First-principles data

Formula	Space group	System	Method	Remark	Computed band gap [eV]	measured
gamma-AlTi	-	-	HSE03	-	0.00	AlTi (phase not stated): band gap 0 eV (metallic, no gap)
Ca2Pd6Ga intermetallic	#12	+2% axial strain along [100] at fixed cross-section	HSE06	-	0.00	-
ZnAl2ZrN4	Pm	-	HSE06@PBE	-	3.73	-
Ge2O7Pb2Zn	#113	-	mBJ	-	3.68	-
Pt3Se4Te2	#8	-	rMS-RPBEl	-	0.00	-
HfPdFeGa	F-43m	-	SCAN	not the ground state	0.00	-
PPbTe2Y4	#74	-	HSE06	-	0.00	-
Bi2O2Se	#139	+1.5% [100] uniaxial strain	PBEsol	-	0.29	-
BaClSe	#12	with the lattice vectors of BaSCl	r2SCAN	-	2.12	-
Ba7Cd2Li2O40P12	#2	-	GW (G0W0 from r2SCAN)	-	6.81	-
SrHfGe2O6	F-43m	-	HSE06	-	3.67	-
B6BiP3Sb2	#156	-	r2SCAN	-	0.00	-
manganese nickel antimonide Mn2Ni9Sb	#123	-	N12	-	0.00	-
C28H16N2	#15	external pressure of 1.5 GPa	vdW-DF2	-	1.43	-
C22F14	#14	(010)-plane biaxial strain: -3%	LDA	-	0.71	C22F14 (P21/c): band gap 2.5 eV (film, 10 nm)
IrNiAg3Pt2 intermetallic	#8	-	PBEsol+DMFT	-	0.00	-